DFT results

| Compound | Symmetry | System | Theory | Remark | Result | expt. |
|---|---|---|---|---|---|---|
| BiMn$_{2}$Na$_{3}$O$_{6}$ | C2, No. 5 | +2.25% isotropic strain within the (001) plane | WC | doubtful | m$_{h}$* (harmonic average over directions) 1.877 m_e | - |
| Ga$_{2}$Al$_{4}$As$_{3}$Bi$_{3}$ | P3m1, No. 156 | same cell size and shape as Ga$_{2}$Al$_{4}$As$_{3}$Sb$_{3}$ | TASK | - | optical reflectivity at a wavelength of 589 nm 30.66 %; n at 589 nm 3.459; k at 589 nm 0.267; n at 193 nm 1.535; k at 193 nm 2.577 | - |
| calcite-type InBO$_{3}$ | R$\bar{3}$c, No. 167 | uniaxial [1$\bar{1}$00] strain of -1% | HSE06@PBE | - | theoretical energy gap 4.6 eV | unstrained InBO3 (calcite type, R-3c): band gap 5.3 eV (powder) |
| Ba2PtNiO6 | Fm-3m | - | MACE-MPA-0 (machine-learned potential) | without LO-TO splitting | highest-frequency Γ mode without LO–TO splitting 624 cm⁻¹ | - |
| O3-NaScO2 | R-3m | +2.25% shear strain between [0001] and [1-100] | TASK | - | E$_{onset}$ (α = 10 μm⁻¹) 5.963 eV; optical reflectivity at a wavelength of 589 nm 8.346 %; n at 589 nm 1.812; k at 589 nm 0.000; n at 193 nm 2.333; k at 193 nm 1.160 | - |
| AlGa$_{2}$InSb$_{4}$ | Ama2, No. 40 | - | DFT (LDA) | - | energy difference ΔE with respect to the I$\bar{4}$ ordered configuration 8.249 meV/atom | - |
| SbGaSe$_{2}$Te | R3m, No. 160 | at a pressure of 8 GPa | rev-vdW-DF2 | - | average volume per atom 23 Å³/atom | - |
| V$_{5}$Se$_{4}$ | I4/m, No. 87 | same cell size and shape as Cr$_{5}$Se$_{4}$ | PBEsol+DMFT | - | largest local d moment surviving at long times in the paramagnet 0.472 Bohr magnetons; instantaneous d-shell moment (maximum over sites) 1.902 Bohr magnetons; mass enhancement m*/m 1.596 | - |
| β-FeB | Pnma, No. 62 | - | DFT-PBEsol | - | a 5.354 Å; b lattice parameter 2.940 Å; lattice parameter c 3.969 Å; mass density 7.086 g cm⁻³; average nearest-neighbor distance 1.958 Å | a = 5.51, b = 2.95, c = 4.06 Å (powder, room-temperature XRD, on the paper's own axes), density 6.75 g/cm³ |
| Na2LiCa6N3Se3 | C2/m | +1.5% biaxial strain in the (100) plane | DFT (r2SCAN) | - | average volume per atom 20 Å³/atom | - |
| MnCo2 | Fd-3m | - | PET-OMat-S (machine-learned potential) | - | Hill-averaged shear modulus G$_{H}$ 51.39 GPa; VRH Young's modulus 139.0 GPa; single-crystal elastic constant C11 196.6 GPa; single-crystal elastic constant C12 136.8 GPa; single-crystal elastic constant C44 73.83 GPa; ν (Hill average) 0.352 | - |
| Sn$_{3}$Ag$_{3}$Cu$_{4}$ | P3m1, No. 156 | - | SevenNet-l3i5 (machine-learned potential) | - | average volume per atom 19 Å³/atom | - |
| Al$_{6}$WTi | C2/m, No. 12 | - | PET-OMat-S (machine-learned potential) | - | Hill-averaged shear modulus G$_{H}$ 89.49 GPa; VRH Young's modulus 216.2 GPa; ν (Hill average) 0.208; v$_{L}$ (polycrystal) 6.766 km s⁻¹; speed of sound (shear waves, polycrystal) 4.108 km s⁻¹; elastic Debye temperature θ$_{D}$ 543.1 K | - |
| PtCo$_{2}$ | Cmcm, No. 63 | collinear uudd ordering | DFT (LDA) | - | net spin moment 0.0 μ_B/atom | - |
| Pb$_{2}$RhHf$_{6}$ | P$\bar{6}$2m, No. 189 | uniaxial [0001] strain of +1% | DFT (r2SCAN) | - | a 7.981 Å; lattice parameter c 3.525 Å; mass density 13.56 g cm⁻³; average nearest-neighbor distance 2.856 Å; shortest bond length from Hf to its first coordination sphere 2.640 Å; distance from hafnium to the furthest atom in its first coordination sphere 3.525 Å | - |
| PbSiGe$_{2}$ | Pmm2, No. 25 | - | hybrid DFT (HSE06) | without LO-TO splitting | highest-frequency Γ mode without LO–TO splitting 357 cm⁻¹ | - |